Calculations on the Pt-Pd-Cd compound PtPd2Cd [P4/mmm] with rev-vdW-DF2 yield an elastic-constant Debye temperature T_D of 239.2 K.
With AM05, we obtain for strontium bismuth indium sulfide (Sr2BiInS5) [Cmc21] an electron band mass of 0.29 m₀.
With evGW0@r2SCAN, we obtain for iridium diarsenide (IrAs2) [P21/c] (same cell size and shape as CoAs2) a calculated direct gap E_g,dir of 1.822 eV.
With PBEsol+DMFT, we obtain for the Mg-Ni-Pt-Pd compound Mg6NiPtPd4 [I4/mmm] (uniaxial strain ε = -1.6% along [001]) a maximum long-time d-shell magnetic moment in the paramagnetic phase of 0.092 μB, a highest instantaneous on-site magnetic moment of the d electrons of 0.868 μB and a m*/m_band of 1.093.
Calculations on Cd6Te4SSe [Cm] with Stillinger-Weber (force field) yield a mean atomic volume of 31.2 A^3/atom.
With PET-MAD-S 1.6 (machine-learned potential), we obtain for sodium actinium yttrium sulfide (Na2AcYS4) [P2/m] (P = 1.5 GPa) a mean atomic volume of 24.0 A^3/atom.
Calculations on MoIn4 [Im-3m] with WC yield a calculated band-gap energy of 0.00 eV.
With PET-OMat-S (machine-learned potential), we obtain for hafnium telluride (HfTe) [P-6m2] (P = 8 GPa) a mean atomic volume of 22.1 A^3/atom.
Calculations on Al5As4Bi3In2 [R3m] (uniaxial strain ε = -1.6% along [1-100]) with HSE06 yield a mean atomic volume of 28.0 A^3/atom.
Experiment gives BaO2 (I4/mmm) a volume of 16.33 Å³/atom (diffraction). With r2SCAN, we obtain for barium peroxide (BaO2) [C2/m] (remark: doubtful: two programs disagree under PBEsol) a mean atomic volume of 16.6 A^3/atom.
With WC, we obtain for calcium selenide (CaSe) [P63/mmc] a mean atomic volume of 25.7 A^3/atom.
When AgAlSe2 (I-42d) is measured, the volume is 23.83 Å³/atom (diffraction). Calculations on silver aluminium selenide (AgAlSe2) [Pmn21] with PBEsol yield a mean atomic volume of 24.2 A^3/atom.
With RS-DDH, we obtain for cesium lithium cadmium selenide (CsLiCdSe2) [I-4m2] (same cell size and shape as CsLiCdS2) a calculated band-gap energy of 3.12 eV.
Measurements on unstrained MgSe (zinc blende, F-43m) find a band gap of 4.05 eV (300 K). Calculations on rock salt magnesium selenide [Fm-3m] (uniaxial strain ε = -3% along [111]) with r2SCAN yield a calculated direct gap E_g,dir of 3.293 eV.
With vdW-DF-cx, we obtain for tetragonal zircon BVO [I41/amd] a frequency of the lowest Γ-point optical mode (negative values denote imaginary frequencies) of 49.97 cm⁻¹.
With r2SCAN, we obtain for zirconium silver oxide (ZrAg5O3) [P31m] a heat of formation of -0.90 eV per atom.